Calculated properties

Sc3Y2N5 (scandium yttrium nitride) (I4/mmm); PET-OMAD-S (machine-learned potential); lowest optical phonon frequency at Γ (imaginary shown as negative): 119.2 cm-1
Sr2FeAl3O8 (strontium iron aluminum oxide) (P21); r2SCAN meta-GGA; net spin moment: 0.36 μB/atom
ordered Sn0.25Ge0.75S (Pm); rev-vdW-DF2; volume: 21.9 Å³/atom
Ag2PbSiO4 (P-3m1), at 4 GPa; HSE03; calculated E_g: 0.00 eV
AlB5N6 (P-62m); PBE+D3(BJ); a: 4.527 Å; unit cell dimension c: 6.423 Å; mass per unit volume: 2.404 g cm⁻³; mean NN distance: 1.487 Å; shortest B nearest-neighbour distance: 1.412 Å; d_max from B to its first coordination shell: 1.510 Å
intermetallic Ni3Fe (I4/mmm); MACE-MPA-0 (machine-learned potential); structural energy difference relative to the Pmmn form: -1.33 meV/atom
TiO2 (titanium oxide) (P42/mnm), at the lattice parameters of HfO2; HSE06 hybrid DFT; calculated E_g: 2.89 eV; vs experiment: unstrained TiO2 (anatase, I41/amd): band gap 3.2 eV (bulk)
vacancy-ordered double perovskite Cs2HfI6, ε_biax = +3% in the (110) plane; r2SCAN meta-GGA; mean high-frequency relative permittivity: 3.591; n_∞ (orientational average): 1.895
intermetallic Li3Ag2 (P4/mmm); SCAN; electronic DOS in a window of about ±0.2 eV centered on the Fermi energy: 0.295 states/eV per atom
ThB6 (Pm-3m); MACE-MPA-0 (machine-learned potential) (remark: without LO-TO splitting); ω_max(Γ): 1335 cm-1
Na3InF6 (sodium indium fluoride) (Fm-3m); r2SCAN meta-GGA; mass per unit volume: 3.333 g cm⁻³; mean NN distance: 2.249 Å; a: 8.403 Å; mean In-site bond distance (CN = 6): 2.058 Å
In2Ga3AlN6 (indium gallium aluminum nitride) (Cm), ε_biax = -1.5% in the (001) plane; GFN1-xTB (tight binding); total energy per atom referenced to zero strain: 2.965 meV/atom; direction-averaged in-plane stress σ_ip (positive for tension): -2.278 GPa
CaCu5-type LaCo5, -1% [1-100] uniaxial strain; GGA-PBEsol; volume: 13.9 Å³/atom; vs experiment: unstrained LaCo5 (P6/mmm): volume 14.96 Å³/atom (diffraction)
ordered Mg0.5Zn0.5O (R-3m), -3% [0001] uniaxial strain; GGA-PBEsol; volume: 9.4 Å³/atom
TaNb5N6 (tantalum niobium nitride) (P-6m2); MACE-MPA-0 (machine-learned potential); ΔE_f: -1.10 eV atom⁻¹
NaTlO (sodium thallium oxide) (P63mc), ε_biax = -0.5% in the (0001) plane; r2SCAN meta-GGA; calculated smallest valence-to-conduction band gap at the same k-point: 2.019 eV
Al3NPSb (P3m1); PET-MAD-S 1.6 (machine-learned potential); lowest optical phonon frequency at Γ (imaginary shown as negative): 67.76 cm-1
Cd6S3Se2Te (P4/mmm), at 6 GPa; GGA-PBE; a: 3.930 Å; unit cell dimension c: 16.64 Å; mass per unit volume: 6.824 g cm⁻³; mean NN distance: 2.727 Å; shortest S nearest-neighbour distance: 2.732 Å; d_max from S to its first coordination shell: 2.850 Å
ordered In0.75Al0.25P (P-43m), ε_biax = -2.4% in the (001) plane; r2SCAN meta-GGA; lowest optical phonon frequency at Γ (imaginary shown as negative): 67.33 cm-1; mean high-frequency relative permittivity: 8.840
InFeSeTe (P3m1); rev-vdW-DF2; calculated E_g: 0.00 eV
CuSe2 (copper selenide) (Pnnm), +1.6% biaxial (001) strain at constant perpendicular cell length; GGA-PBEsol; mean NN distance: 2.429 Å; shortest Se nearest-neighbour distance: 2.372 Å; d_max from Se to its first coordination shell: 2.573 Å
CaRu2PAs (I4mm); TPSS (remark: doubtful: it includes the strain energy of another functional's geometry); ΔE_f: -0.74 eV atom⁻¹
GeCrTe3, nanosheet, +2% in-plane biaxial strain; r2SCAN meta-GGA; largest local spin magnetic moment μ_spin: 3.058 μB
MgCu2S2 (magnesium copper sulfide) (P-4m2); GGA-PBE; ΔE_f: -0.57 eV atom⁻¹
ZrTiSn2S8, sheet; DFT-LDA (remark: doubtful: the gap is so narrow that the bands may be crossed or inverted); calculated E_g: 0.05 eV
Bi2Sb2SeTe5, nanosheet; DFT-LDA (remark: doubtful); ionisation energy: 5.27 eV
WTi3Si4 (tungsten titanium silicide) (Pmm2), +1% biaxial (010) strain at constant perpendicular cell length; GGA-PBEsol; mean NN distance: 2.619 Å; shortest Si nearest-neighbour distance: 2.598 Å; d_max from Si to its first coordination shell: 3.001 Å
Pb2TiSnO6 (Pmm2); r2SCAN meta-GGA; calculated E_g: 2.73 eV
FeClI, nanosheet; HSE06 hybrid DFT; calculated E_g: 0.00 eV
Ti2V2Si3Ge (Pm), +2.4% [100] uniaxial strain, lateral dimensions fixed; GGA-PBE; electronic DOS in a window of about ±0.2 eV centered on the Fermi energy: 0.729 states/eV per atom; total energy per atom referenced to zero strain: 7.019 meV/atom; uniaxial stress (tension positive): 6.425 GPa
InScAl2O6 (Cm); HSEsol; calculated E_g: 4.27 eV
ordered In0.4Ga0.6N (R3m); SevenNet-l3i5+D3(BJ) (machine-learned potential); lowest optical phonon frequency at Γ (imaginary shown as negative): 58.85 cm-1